First-principles data

| formula | space group | case | theory | remark | result | lab value |
|---|---|---|---|---|---|---|
| InAlO3 | R3m | - | DFT-PBEsol | - | crystallographic density D_x 5.767 g/cm³; mean nearest-neighbour distance 1.939 Å; cell parameter a 3.246 Å; c 17.96 Å; average distance from the In site to its 6 nearest neighbors 2.175 Å | - |
| W3Ge2Si4 | Cm | - | DFT (LDA) | doubtful | DOS within ~0.2 eV of E_F 0.120 states/eV per atom | - |
| zinc-blende HfC | - | uniaxial strain ε = +1.5% along [001] | DFT-PBEsol | - | crystallographic density D_x 10.03 g/cm³; mean nearest-neighbour distance 2.172 Å; smallest first-neighbour distance of carbon 2.172 Å; first-shell C bond distance (max.) 2.172 Å; average lateral strain -0.711 % | unstrained HfC (Fm-3m): density 12.7 g/cm³ (ceramic, 298 K) |
| rock-salt SnS | - | - | DFT-r2SCAN | - | cell volume per atom 24.4 Å³ per atom | volume 24.39 Å³/atom (diffraction) |
| Mg2SSe | P-4m2 | - | CHGNet 0.3.0 (machine-learned potential) | - | bulk modulus B 51 GPa | - |
| Li2PbGeSe4 | I-4 | - | DFT-r2SCAN | doubtful: it includes the strain energy of another functional's geometry | formation enthalpy -0.76 eV/atom | - |
| SiC | Cm | - | DFT-r2SCAN | - | formation enthalpy -0.06 eV/atom | SiC (phase not stated): formation enthalpy -65.3 kJ/mol (298 K, marked uncertain) |
| Si2N2O | Cmc21 | - | DFT-PBE | - | electron effective mass 0.45 m0 | - |